First-principles data

monoclinic SnHfSiO₆ in P2, no. 3 (under uniaxial strain of +1% in the [010] direction) was studied in PBEsol, where its volume equals 20.0 Å³ per atom.
Within SevenNet-0 (machine-learned potential), monoclinic ordered Sn₀.₅Ge₁.₅SiN₄ in Pm, no. 6 is found to have a volume of 12.6 Å³ per atom.
orthorhombic Pb₂In₂O₅ in Ima2, no. 46 was studied in SevenNet-0+D3(BJ) (machine-learned potential), where its volume equals 16.4 Å³ per atom.
Within SevenNet-l3i5 (machine-learned potential), LiCoF4 in P21/c (-2% uniaxial strain along [010]) is found to have a volume of 11.2 Å³ per atom. As measured, unstrained LiCoF4 (P21/c) has a volume of 10.61 Å³/atom (diffraction).
Within PBEsol, orthorhombic BaTiO₃ in Amm2, no. 38 (-2.4% equibiaxial strain in (001)) is found to have a volume of 12.4 Å³ per atom. As measured, unstrained BaTiO3 (Amm2) has a volume of 12.85 Å³/atom (diffraction).
Within r2SCAN, rhombohedral Rb₄Au₇Sn₂ in R-3m, no. 166 (under uniaxial strain of +1.5% in the [0001] direction) is found to have a volume of 30.6 Å³ per atom. When unstrained Rb4Au7Sn2 (R-3m) is measured, the volume is 29.88 Å³/atom (diffraction).
monoclinic Ba₂H₆CoO₆ in P2₁/c, no. 14 (+1.2% equibiaxial strain in (010)) was studied in PBE, where its volume equals 11.2 Å³ per atom. In the lab, unstrained Ba2H6CoO6 (P21/c) shows a volume of 10.73 Å³/atom (298 K, diffraction).
hexagonal ordered Ta₀.₅Nb₀.₅C in P-6m2, no. 187 (-0.8% equibiaxial strain in (0001)) was studied in PW91, where its volume equals 11.5 Å³ per atom.
Within LDA, tetragonal AuI in P4₂/ncm, no. 138 (+4.5% equibiaxial strain in (001)) is found to have a volume of 30.9 Å³ per atom. In experiments on unstrained AuI (P42/ncm), the volume is 32.48 Å³/atom (diffraction).
Within rigid-ion Morse (force field), rhombohedral GeO₂ in R32, no. 155 is found to have a volume of 20.3 Å³ per atom. When GeO2 (P42/mnm) is measured, the volume is 9.20 Å³/atom (diffraction).
rutile HfO2 in P42/mnm (-1% biaxial strain in the (001) plane) was studied in PBE, where its volume equals 12.5 Å³ per atom. In experiments on unstrained HfO2 (P21/c), the volume is 11.53 Å³/atom (diffraction).
Zr2Ni8AgGa in R3m (-3% biaxial strain in the (0001) plane) was studied in PBE, where its volume equals 12.8 Å³ per atom.
orthorhombic BiIn₃Se₂Te₄ in Imm2, no. 44 was studied in PBEsol, where its volume equals 28.3 Å³ per atom.
Within CHGNet 0.3.0 (machine-learned potential), cubic CeTe in Fm-3m, no. 225 is found to have a volume of 32.1 Å³ per atom. In experiments on it, the volume is 31.95 Å³/atom (diffraction).
Within SevenNet-l3i5 (machine-learned potential), CdZnO2 in P3m1 is found to have a volume of 14.7 Å³ per atom.
Within PBE, rock-salt SnAs in Fm-3m, no. 225 is found to have a volume of 25.0 Å³ per atom.
cubic MgO in Fm-3m, no. 225 (-1.6% equibiaxial strain in (001)) was studied in PBE, where its volume equals 9.4 Å³ per atom. When unstrained MgO (Fm-3m) is measured, the volume is 9.34 Å³/atom (diffraction).
trigonal CuCo₂ in P-3m1, no. 164 was studied in PBEsol, where its volume equals 10.7 Å³ per atom.
orthorhombic CsAuAgCl₃ in Ama2, no. 40 was studied in PET-MAD-S 1.6 (machine-learned potential), where its volume equals 30.4 Å³ per atom.
Within r2SCAN, Co2GeSi in P21 is found to have a volume of 11.3 Å³ per atom.
Within PBE, Ga8As5Sb3 in Cm (+0.5% uniaxial strain along [001]) is found to have a volume of 26.1 Å³ per atom.
monoclinic ordered Ga₀.₅Al₀.₅P₀.₂₅Sb₀.₇₅ in Pm, no. 6 (+0.75% equibiaxial strain in (001)) was studied in PBE+D3, where its volume equals 27.6 Å³ per atom.
orthorhombic Pb₂HfSnO₆ in Pmm2, no. 25 was studied in PBEsol (remark: doubtful), where its volume equals 13.9 Å³ per atom.
monoclinic ordered Ge₁.₅Si₁.₅N₄ in Pm, no. 6 (+1.5% equibiaxial strain in (100)) was studied in PBE, where its volume equals 11.8 Å³ per atom.